First-principles data

1. LiCo2GaO4 in C2/m, +1% biaxial strain in the (001) plane: DFT-r2SCAN V/N 9.9 Å^3/atom
2. TlGaSeTe in P-6m2: PET-OMat-S+D3(BJ) (machine-learned potential) V/N 29.7 Å^3/atom
3. hafnium ditelluride (HfTe2) in P-3m1, +1% biaxial strain in the (0001) plane: rev-vdW-DF2 average DOS within approximately ±0.2 eV of the Fermi level 0.207 states/eV per atom, mean Fermi velocity ⟨vF⟩ 3.812 10⁵ m/s, strain energy Es 1.666 meV/atom, mean in-plane stress σ∥ (positive = tensile) 0.900 GPa
4. zincite (zinc oxide), -0.75% uniaxial strain along [11-20]: DFT-PBEsol min. optical phonon freq. at Γ (imag. as negative) 87.37 cm⁻¹
5. NiAg2Cu4 in I4mm, -4.5% biaxial strain in the (001) plane: PET-OMat-S (machine-learned potential) V/N 13.2 Å^3/atom
6. TaAs in I41md, +1.6% biaxial strain in the (001) plane, other dimensions held: DFT-PBEsol (remark: without LO-TO splitting) top zone-centre optical mode 249 cm⁻¹; vs experiment: unstrained TaAs (non-centrosymmetric body-centred tetragonal, I41md): highest zone-centre phonon = 260.9 cm⁻¹ (single crystal, 300 K, polarized Raman scattering)
7. 2H-WSe2 in P63/mmc, -0.8% biaxial strain in the (0001) plane: GFN1-xTB (tight binding) strain energy Es 1.530 meV/atom, mean in-plane stress σ∥ (positive = tensile) -1.646 GPa
8. Pt2Mo-type VNi2 in Immm: SCAN average DOS within approximately ±0.2 eV of the Fermi level 0.813 states/eV per atom, mean Fermi velocity ⟨vF⟩ 3.624 10⁵ m/s
9. Mg3H4O5 in P-3m1: r2SCAN+rVV10 effective mass of electrons 0.45 m_0
10. YAlSe3 in R32, -1% biaxial strain in the (0001) plane: DFT-PBEsol calculated electronic band gap 1.01 eV
11. Bi2CuSn in C2/m, at 0.5 GPa: DFT-PBE V/N 26.9 Å^3/atom
12. Li2BaSrBr6 in P4/mmm: PBE+D3 hole effective mass (harmonic mean over directions) 0.726 m_0
13. Si2GeO6 in C222: revPBE V/N 15.0 Å^3/atom
14. W3ReS5Se3 in P3m1: PBE+D3(BJ) density 8.584 g cm⁻³, average nearest-neighbor distance ⟨dNN⟩ 2.446 angstrom, a 3.215 angstrom, cell length c 24.52 angstrom, ⟨d⟩ from the W site to its 6 NNs 2.472 angstrom
15. BaCdPF in P4/nmm: DFT-PBEsol effective mass of electrons 0.27 m_0
16. BaPbTi2O6 in Amm2: DFT-PBEsol formation energy from the elements -2.82 eV/atom
17. nickel tungstate (NiWO4) in P2/c: DFT-PBE (remark: doubtful) hole effective mass (harmonic mean over directions) 2.437 m_0
18. Mo2S3Se in P3m1, +3.6% uniaxial strain along [1-100], other dimensions held: DFT (LDA) hole effective mass (harmonic mean over directions) 0.675 m_0, strain energy Es 15.57 meV/atom, axial stress under uniaxial loading (tensile positive) 7.585 GPa
19. MnMoS3 in P21/m, on the lattice of TiMoS3: DFT (LDA) net magnetic moment μ 0.46 μB per atom
20. Nb2V2CN3 in Imm2, -3% uniaxial strain along [001]: DFT-r2SCAN average DOS within approximately ±0.2 eV of the Fermi level 0.473 states/eV per atom, strain energy Es 13.00 meV/atom, axial stress under uniaxial loading (tensile positive) -14.04 GPa
21. MoSiC2 in P3m1, +0.75% biaxial strain in the (0001) plane: DFT-r2SCAN a 3.140 angstrom, cell length c 10.94 angstrom, density 5.264 g cm⁻³, average nearest-neighbor distance ⟨dNN⟩ 1.938 angstrom, shortest Mo nearest-neighbour distance 1.982 angstrom, maximum distance from Mo to its first-shell neighbors 2.128 angstrom
22. LiAg2 in P-62m, -3.6% uniaxial strain along [1-100]: RPBE (remark: doubtful: the k-mesh, or the interpolation on it, may be too coarse) average DOS within approximately ±0.2 eV of the Fermi level 0.257 states/eV per atom
23. Zn3SSe2 in I-4m2, -3% uniaxial strain along [001]: DFT-PBEsol V/N 21.1 Å^3/atom
24. CdHgZn3Te5 in Cm: Stillinger-Weber (force field) (remark: without LO-TO splitting) top zone-centre optical mode 269 cm⁻¹